Calculated properties

We ran DFT (r2SCAN) on CaThF6 (P-6m2) and found that its density is 6.20 g/cc, its E_hull (compound itself excluded from the hull) is 76 meV/atom and its cohesion energy is 5.95 eV/atom.

When Li3Ag2Sb (P-62m) is calculated with DFT (r2SCAN), the density is 5.56 g/cc, the E_hull (compound itself excluded from the hull) is 261 meV/atom, the cohesion energy is 2.40 eV/atom and the DOS(E_F) is 0.28 per eV per atom.

When NaCuNiF₆ (#4) is calculated with r2SCAN+U, the net magnetic moment μ is 0.00 Bohr magnetons per atom.

We ran DFT-PBE on HoAl3 (P63/mmc) (remark: 4f moments left out) and found that its net magnetic moment μ is 0.00 Bohr magnetons per atom.

We ran r2SCAN+rVV10 on BaInI₃ (#161) and found that its formation enthalpy is -1.36 eV/atom.

When Rb₂CuNiF₆ (#5) (element: Cu) is calculated with PBEsol+U+V, the mean linear-response U is 8.65 eV, the mean extended Hubbard parameter V for metal–ligand pairs (linear response) is 1.05 eV and the fraction of d character at the top of the valence band in PBEsol+U+V is 23 %.

When CsGaSnTe₄ (#125) is calculated with r2SCAN+rVV10, the volume per atom is 40.9 Å³ per atom.

We ran DFT (r2SCAN) on LuCmO₃ (#8) and found that its volume per atom is 14.1 Å³ per atom.

We ran r2SCAN+rVV10 on RbZn4SiSb2 (P4/mmm) and found that its density is 5.41 g/cc, its cohesion energy is 2.40 eV/atom and its DOS(E_F) is 0.275 per eV per atom.

We ran DFT-PBE on InF₃ (#167) and found that its density is 4.34 g/cc, its E_hull (compound itself excluded from the hull) is -1651 meV/atom and its cohesion energy is 3.94 eV/atom. In the lab, it shows a density of 4.39 g/cm³ (hexagonal, 298 K) and a cohesive energy of 4.31 eV per atom (heats of formation).

When AlTaP₂N₆ (#15) is calculated with an optimally tuned hybrid with spin-orbit coupling, the theoretical E_gap is 2.34 eV.

We ran PBE force theorem, Monte Carlo on MnCoSi (Ima2) (transition: Curie) and found that its Curie temperature T_C from force-theorem exchange parameters is 769 K.

We ran r2SCAN+U on Na2CoF6 (P42/mnm) and found that its reaction energy for F₂ evolution is 1.26 eV per molecule and its relative mass loss Δm/m_0 for the first F₂ release step is 8.7 %.

When NiVF₆ (#148) is calculated with r2SCAN+U, the volume per atom is 12.0 Å³ per atom.

We ran DFT (r2SCAN) on LaRhTl₂ (#63) and found that its formation enthalpy is -0.50 eV/atom.

When SmBiPo (#62) is calculated with the Hubbard-I limit (on PBEsol, with multiplets scaled to measurement), the E(empty 4f) − E_F is 0.99 eV and the Hubbard-I lanthanide valency is 3.